DFT results

With PBEsol, we obtain for YHfSb (No. 129) a bulk resistivity at room temperature of 35.7 uOhm cm.
With HSE06, we obtain for SrMgRh2N2 (P4/mmm) a volume of 16.3 Å^3/atom.
Calculations on γ-CuI (at a pressure of 2 GPa) with GW (G₀W₀@PBE) yield a calculated Eg of 2.28 eV. In the lab, CuI (F-43m) at ambient pressure shows a band gap of 2.95 eV.
With MS0, we obtain for TiCu₂Al (No. 225) a volume of 13.3 Å^3/atom. Experiment gives it a volume of 13.66 Å³/atom (diffraction).
Calculations on Ba₂LaBiO₆ (No. 225) with r²SCAN+rVV10 yield a volume of 17.1 Å^3/atom.
With WC, we obtain for Y₂RuMg (No. 123) a density of states N(E) averaged over approximately EF ± 0.2 eV of 0.704 states/eV per atom and a mean Fermi velocity ⟨vF⟩ of 3.388 10⁵ m/s.
With TM, we obtain for Hf4ZnCu (P4/mmm) a density of states N(E) averaged over approximately EF ± 0.2 eV of 0.674 states/eV per atom.
Calculations on fluorite-type PtSn₂ (+2% equibiaxial strain in (111)) with optB88-vdW yield a volume of 24.7 Å^3/atom. In experiments on unstrained PtSn2 (Fm-3m), the volume is 22.25 Å³/atom (diffraction).
With r²SCAN+D3(BJ), we obtain for N₂S₃O (No. 9) (at a pressure of 4 GPa) a volume of 15.3 Å^3/atom.
Calculations on In3Ga2P3Bi2 (R3m) with r²SCAN yield a lowest ω_opt(Γ) (< 0 if imaginary) of 12.56 1/cm.
With PET-OMat-S (machine-learned potential), we obtain for MgLi2SnSe3Te (Cm) a lowest ω_opt(Γ) (< 0 if imaginary) of 56.66 1/cm.
With LDA, we obtain for MgGaScSe₂Te₂ (No. 5) a volume of 28.6 Å^3/atom.